Simulation summary

PET-MAD-S 1.6 (machine-learned potential) predicts that Zn<sub>3</sub>CdSe<sub>2</sub>Te<sub>2</sub> in Pm (remark: without LO-TO splitting) has a top zone-centre optical mode of 208 1/cm. PET-MAD-S 1.6 (machine-learned potential) predicts that carborundum in Imm2 (at 16 GPa) (remark: without LO-TO splitting) has a top zone-centre optical mode of 992 1/cm. In experiments on SiC (3C (zinc blende), F-43m) at ambient pressure, the highest zone-centre phonon is 797.5 cm⁻¹ (292 K, FTIR reflectance). SevenNet-l3i5+D3(BJ) (machine-learned potential) predicts that 3R-indium zinc sulfide (remark: without LO-TO splitting) has a top zone-centre optical mode of 343 1/cm. r²SCAN predicts that WSc<sub>6</sub>O<sub>12</sub> in R-3 (+1.8% shear strain between [1-100] and [0001]) (remark: without LO-TO splitting) has a top zone-centre optical mode of 840 1/cm. r²SCAN predicts that ZnCdTl<sub>2</sub>F<sub>6</sub> in P4/mmm (remark: without LO-TO splitting) has a top zone-centre optical mode of 492 1/cm. r²SCAN gives ZrHfGe<sub>2</sub>O<sub>8</sub> in I-4m2 (-1.5% biaxial strain in the (100) plane) (remark: without LO-TO splitting) a top zone-centre optical mode of 948 1/cm. PBE0 gives Mg<sub>2</sub>NaKAs<sub>2</sub> in P4mm (remark: without LO-TO splitting) a top zone-centre optical mode of 307 1/cm. r²SCAN gives Al<sub>3</sub>In<sub>2</sub>As<sub>3</sub>Sb<sub>2</sub> in Imm2 (remark: without LO-TO splitting) a top zone-centre optical mode of 354 1/cm. LDA predicts that Zr<sub>3</sub>MgO in Pm-3m (remark: without LO-TO splitting) has a top zone-centre optical mode of 504 1/cm. PET-MAD-S 1.6 (machine-learned potential) gives SnZn<sub>4</sub>GeO<sub>8</sub> in F-43m (remark: without LO-TO splitting) a top zone-centre optical mode of 744 1/cm. MACE-MPA-0 (machine-learned potential) predicts that Pd<sub>3</sub>La<sub>4</sub>O<sub>8</sub> in I4/mmm (+1.6% biaxial strain in the (001) plane, other dimensions held) (remark: without LO-TO splitting) has a top zone-centre optical mode of 493 1/cm. GGA-PBEsol gives C<sub>3</sub>Ge<sub>2</sub>Si in Imm2 (remark: without LO-TO splitting) a top zone-centre optical mode of 938 1/cm.